Q: What does r2SCAN give for MgCd₂Te₃ (Cmc2₁) (-0.75% [001] uniaxial strain)?
A: The lattice constant a is 13.86 Å, the lattice constant b is 8.002 Å, the lattice constant c is 7.502 Å, the density is 5.045 g/cm³, the mean distance to the nearest neighbour is 2.808 Å and the shortest distance from Mg to its first shell of neighbours is 2.792 Å.

Q: What does r2SCAN give for Ga2AlP2As (Cm)?
A: The hole mass (harmonic mean over directions) is 0.233 m_e.

Q: What does WC give for Pd₃Pt₅B₄ (Cm) (remark: doubtful: it includes the strain energy of another functional's geometry)?
A: The formation energy is -0.27 eV/atom.

Q: What does PBEsol give for Mg₂Si₂Bi₃Sb (C2)?
A: The bulk modulus is 39 GPa.

Experimentally, unstrained Cu3AsS4 (Pmn21) has a volume of 18.27 Å³/atom (diffraction).
Q: What does PET-OMAD-S (machine-learned potential) give for Cu₃AsS₄ (P4̄3m) ((001) biaxial strain, ε = +1.6%)?
A: The volume is 18.0 Å³/atom.

Q: What does HSE06+D3(BJ) give for Zr₂SiAsTe₂ (P4̄m2)?
A: The density of states within about 0.2 eV of the Fermi level is 0.202 states/eV per atom.

In experiments on NiSnF6 (R-3), the volume is 13.18 Å³/atom (diffraction).
Task: estimate the PBEsol result for NiSnF6 (R-3).
Answer: volume 13.0 Å³/atom

Q: What does r2SCAN give for K2Ca2AsP (P-4m2) (remark: without LO-TO splitting)?
A: The highest zone-center phonon frequency is 213 cm-1.

Task: estimate the r2SCAN+SOC result for Sc₃Cu₂ (I4/mmm) (at p = 4 GPa).
Answer: volume 18.1 Å³/atom

Q: What does HSE06 give for K₃Na₆As₂P (Immm) ((010) biaxial strain, ε = -1.5%)?
A: The lattice constant a is 5.095 Å, the lattice constant b is 7.396 Å, the lattice constant c is 15.27 Å, the density is 2.517 g/cm³, the mean distance to the nearest neighbour is 3.122 Å and the shortest distance from K to its first shell of neighbours is 3.129 Å.

Task: estimate the MACE-MPA-0 (machine-learned potential) result for TaW₅ (Cmmm).
Answer: formation energy -0.07 eV/atom

Task: estimate the MACE-MPA-0 (machine-learned potential) result for SrMgZnAl (F-43m) (at 1.5 GPa).
Answer: lowest optical phonon at the zone centre (negative if imaginary) 102.8 cm⁻¹

Task: estimate the WC result for Na₄OCl₂ (I4/mmm) (remark: doubtful: it includes the strain energy of another functional's geometry).
Answer: formation energy -1.57 eV/atom

Task: estimate the optB88-vdW result for L11 CuNi (R3̄m) (remark: doubtful).
Answer: net magnetic moment 0.08 μB/atom

Q: What does r2SCAN give for PbSn3Te3Se (Amm2)?
A: The volume is 32.1 Å³/atom.

Task: estimate the PBEsol result for PtAl₇ (C2/m).
Answer: volume 15.4 Å³/atom

Q: What does HSE06+D3(BJ) give for SnS₂ (R3̄m) (remark: doubtful: it includes the strain energy of another functional's geometry)?
A: The energy relative to the octahedral (1T) structure is 0.59 meV/atom.

Task: estimate the LDA result for CoB (P63/mmc).
Answer: density of states within about 0.2 eV of the Fermi level 0.187 states/eV per atom and mean Fermi velocity 5.535 10⁵ m/s

Q: What does PBEsol give for TiAs (P6₃/mmc) (+1.5% [112̄0] uniaxial strain)?
A: The volume is 16.9 Å³/atom.

Q: What does r2SCAN give for CdAt3 (C2)?
A: The volume is 48.5 Å³/atom.

Task: estimate the MS0 result for RbK2LaBr6 (R3) (remark: doubtful).
Answer: hole mass (harmonic mean over directions) 8.609 m_e

Q: What does PBEsol give for Sc₃AlN₄ (Pmmn)?
A: The volume is 10.5 Å³/atom.

Task: estimate the HSE06+D3 result for ZrTeHCl (R3m).
Answer: volume 20.1 Å³/atom

Task: estimate the LDA result for Ba₂AgO₃ (Immm) (remark: without LO-TO splitting).
Answer: highest zone-center phonon frequency 533 cm-1

As measured, Al0.8In0.2N (alloy, P63mc) has a band gap of 4.44 eV (film, in the basal plane, 300 K, spectroscopic ellipsometry).
Task: estimate the vdW-DF result for InAl₄N₅ (R3̄m).
Answer: theoretical smallest direct gap 3.474 eV

Q: What does WC give for Sn₂GeSiO₈ (Cmmm)?
A: The mean electron effective mass is 0.23 m_e.

Task: estimate the PBEsol result for Pd₂PtSn (P4/mmm) ((001) biaxial strain, ε = -3%).
Answer: volume 15.4 Å³/atom

Q: What does MACE-MPA-0 (machine-learned potential) give for Pb3SnS2Se2 (R-3m)?
A: The lowest optical phonon at the zone centre (negative if imaginary) is -25.17 cm⁻¹.

Q: What does r2SCAN give for Sc₂InSe (R3m)?
A: The resistivity times mean free path, ρλ (in the basal plane) is 18.00 10⁻¹⁶ Ω m² and the resistivity times mean free path, ρλ (along c) is 30.22 10⁻¹⁶ Ω m².

Task: estimate the PBEsol result for RuPtCuAl (F4̄3m).
Answer: bulk modulus 225 GPa

Task: estimate the vdW-DF-cx result for NiPt₂Co (P4/mmm).
Answer: density of states within about 0.4 eV of the Fermi level 1.385 states/eV per atom, spin polarisation near the Fermi level -55.13 % and largest spin moment on one atom 1.907 μB

Q: What does optB88-vdW give for SrCa₂Te₂Se (C2/m) (remark: doubtful)?
A: The mean electron effective mass is 0.37 m_e.